orthorhombic CoCuSi$_{2}$ (Pmc2$_{1}$), +2% biaxial strain in the (001) plane by PBEsol -> computed band gap 0.00 eV
orthorhombic Ag$_{3}$Cu$_{3}$Sn$_{2}$ (Pmm2), -3% biaxial strain in the (001) plane by PBEsol (remark: doubtful: the k-mesh, or the interpolation on it, may be too coarse) -> density of states within about 0.2 eV of the Fermi level 0.270 states/eV per atom
gamma-ZrH (P42/mmc), at 6 GPa by PET-OMat-S (machine-learned potential) -> lowest optical phonon at the zone centre (negative if imaginary) 162.2 cm⁻¹
trigonal HgZn$_{5}$Se$_{2}$Te$_{4}$ (P3m1) by Stillinger-Weber (force field) (remark: without LO-TO splitting) -> top optical phonon 304 cm-1
monoclinic GaAlO$_{3}$ (Cm), -0.75% biaxial strain in the (100) plane by MACE-MPA-0 (machine-learned potential) -> volume 10.2 Å³/atom
hexagonal ReSSe (P$\bar{6}$m2) by PBE+D3(BJ) -> density of states within about 0.2 eV of the Fermi level 0.874 states/eV per atom
GeTaVS$_{6}$, isolated sheet by PBE -> electron affinity 5.45 eV
trigonal Cd$_{5}$HgZn$_{2}$Se$_{8}$ (P3m1) by PBE -> computed smallest direct gap 0.164 eV
hexagonal PtSn by CHGNet 0.3.0 (machine-learned potential) (remark: doubtful: it relaxed to a cell whose proportions differ from the given one's by over 8%) -> lowest optical phonon at the zone centre (negative if imaginary) 65.26 cm⁻¹
ZrTiV2O8 (Cm) by MACE-MPA-0 (machine-learned potential) (remark: without LO-TO splitting) -> top optical phonon 820 cm-1
hexagonal Pt$_{3}$Cu (P$\bar{6}$m2) by PBEsol -> energy of formation -0.04 eV/atom
AuCoIn (P63/mmc) by RPBE -> net moment 0.28 μB/atom
tetragonal tungsten triselenide (P$\bar{4}$2$_{1}$m) by HSE06@PBE -> computed band gap 1.30 eV
cubic Laves phase ZrV$_{2}$, -1.2% biaxial strain in the (001) plane by PBEsol (remark: without LO-TO splitting) -> top optical phonon 260 cm-1
tetragonal TlGaBi$_{2}$ (P4/mmm), +2% biaxial strain in the (001) plane, other dimensions held by LDA (remark: doubtful) -> density of states within about 0.2 eV of the Fermi level 0.444 states/eV per atom, mean Fermi velocity 6.444 10⁵ m/s
trigonal ordered Sn$_{1.5}$Ge$_{0.5}$C (P3m1) by PET-MAD-S 1.6 (machine-learned potential) -> elastic constant C44 40.30 GPa
orthorhombic Cd$_{2}$ZnO$_{3}$ (Imm2) by r2SCAN+rVV10 -> computed smallest direct gap 0.172 eV
WMoS2Se2 (P3m1), +3% biaxial strain in the (0001) plane by GFN1-xTB (tight binding) -> computed band gap 0.57 eV; vs lab value: WMoS2Se2 (alloy, P63/mmc): optical gap 1.74 eV (nanostructure, UV-Vis absorbance)
cubic Ca$_{3}$PbF$_{8}$ (Pm$\bar{3}$m) by LDA (VWN) -> hole mass (harmonic mean over directions) 2.374 m_e
orthorhombic Nb$_{2}$CSi (Pmmn) by PBE -> density of states within about 0.2 eV of the Fermi level 0.589 states/eV per atom
orthorhombic SrZnF$_{4}$ (Cmc2$_{1}$) by PBEsol -> lowest optical phonon at the zone centre (negative if imaginary) 63.72 cm⁻¹, mean electronic relative permittivity 2.435, long-wavelength refractive index (mean over directions) 1.560; vs lab value: SrZnF4 (I41/a): refractive index 1.455 (at 589 nm, mean index of uniaxial crystal)
monoclinic Sc$_{5}$InN$_{6}$ (C2/m) by PBEsol -> transverse speed of sound in a polycrystal 5.310 km/s, elastic Debye temperature 777.2 K
trigonal ordered Mg$_{0.25}$Zn$_{0.75}$S (P3m1), -1.2% uniaxial strain along [0001] by PBEsol -> energy relative to the unstrained cell 1.031 meV/atom, uniaxial stress, positive in tension -1.290 GPa
orthorhombic NiAg$_{7}$ (Cmmm) by PET-OMat-S (machine-learned potential) -> bulk modulus 99 GPa